First-principles data

| Compound | Symmetry | System | measured | Theory | Remark | Result |
|---|---|---|---|---|---|---|
| HfMo5Ga2 | P-4m2 | on the lattice of HfCr5Ga2 | - | HSE12s | doubtful | density of electronic states g(E) within roughly 0.2 eV on either side of the Fermi level 0.401 states/eV per atom |
| YSn2N3 | P-3m1 | - | - | HSE06 | - | compression modulus 156 GPa |
| K3AuO | Pm-3m | - | volume 28.78 Å³/atom (diffraction) | PBEsol | - | average volume per atom 28.2 Å³ per atom |
| In4AlAs5 | I-4 | - | - | HSE06 | - | calculated VBM–CBM gap 0.84 eV |